First-principles data

Calculations on rhombohedral Mg1 Pb3 Se4 [R$\bar{3}$m] with hybrid DFT (HSE06) yield a computed E$_{gap}$ of 0.76 eV.
With r2SCAN50, we obtain for trigonal Cd6 O1 Te5 [P3m1] a computed E$_{gap}$ of 3.04 eV.
Calculations on rhombohedral Ge1 Se1 Sn1 Te1 [R3m] (+3% uniaxial strain along [0001]) with vdW-DF3-opt1 (remark: doubtful: the gap is so narrow that the bands may be crossed or inverted) yield a computed E$_{gap}$ of 0.12 eV.
With hybrid DFT (HSE06), we obtain for orthorhombic Co2 Pd3 [Cmmm] (spins parallel) a computed E$_{gap}$ of 0.00 eV.
With DFT (LDA), we obtain for hexagonal In1 Ni2 Y1 [P6$_{3}$/mmc] a computed E$_{gap}$ of 0.00 eV.
With revPBE0, we obtain for monoclinic Au1 Cl3 [P2$_{1}$/c] (+0.75% biaxial strain in the (001) plane) a computed E$_{gap}$ of 3.11 eV.
Experiment gives unstrained Nb3Si (Pm-3n) a band gap of 0 eV (a metal, no gap). With sX-LDA, we obtain for A15 Nb3Si [Pm-3n] (+0.8% uniaxial strain along [001]) a computed E$_{gap}$ of 0.00 eV.
Calculations on orthorhombic Ca2 N3 P1 [Cmce] with DFT-PBEsol yield a computed E$_{gap}$ of 2.61 eV.
With SOGGA, we obtain for NiPtAgCuAl4 [Pmm2] a computed E$_{gap}$ of 0.00 eV.
With hybrid DFT (HSE06), we obtain for KNaUCl6 [Cm] a computed E$_{gap}$ of 3.23 eV.
With rev-vdW-DF2, we obtain for monoclinic H4 Si1 [C2/c] (at 8 GPa) a computed E$_{gap}$ of 3.73 eV.
With M06-HF, we obtain for trigonal Ga2 In1 Se2 Te1 [P3m1] (at 1 GPa) a computed E$_{gap}$ of 5.40 eV.
With PBE0, we obtain for tetragonal zircon BiVO4 [I41/amd] (-2.4% biaxial strain in the (001) plane) a computed E$_{gap}$ of 4.18 eV.
With DFT (r2SCAN), we obtain for orthorhombic Mg4 S1 Se2 Te1 [Pmm2] (at 2 GPa) a computed E$_{gap}$ of 2.62 eV.
Calculations on W3MoGe2Si6 [Pm] with DFT-PBEsol yield a computed E$_{gap}$ of 0.00 eV.
Calculations on trigonal S1 Se7 Sn3 Ti1 [P3m1] (at 1 GPa) with HSE12 yield a computed E$_{gap}$ of 1.02 eV.
With DFT-PBEsol, we obtain for tetragonal As2 Ca1 Zn2 [P4/nmm] (on the lattice of CaCu2As2) a computed E$_{gap}$ of 0.00 eV.
Calculations on tetragonal Al1 Au4 Zn2 [I4/mmm] (+2.4% biaxial strain in the (001) plane, other dimensions held) with DFT (r2SCAN) yield a computed E$_{gap}$ of 0.00 eV.
Calculations on orthorhombic In3 Rh1 [Pnma] with hybrid DFT (HSE06) yield a computed E$_{gap}$ of 0.00 eV.
With hybrid DFT (HSE06), we obtain for tetragonal Ag1 Mn2 Sb1 Te4 [I$\bar{4}$2m] (remark: not the ground state) a computed E$_{gap}$ of 0.95 eV.
With DFT (r2SCAN), we obtain for Cs2NaLaF6 [I4/m] a computed E$_{gap}$ of 7.60 eV.
Calculations on trigonal Cd1 S1 Se5 Zn5 [P3m1] (-0.8% uniaxial strain along [11-20]) with DFT-PBEsol yield a computed E$_{gap}$ of 1.15 eV.
With DFT-PBEsol, we obtain for triclinic Fe1 Ni2 Pt3 [P1] (Cm order) a computed E$_{gap}$ of 0.00 eV.
With rMS-RPBEl, we obtain for tetragonal Cr1 V5 W2 [I4/mmm] (at 12 GPa) a computed E$_{gap}$ of 0.00 eV.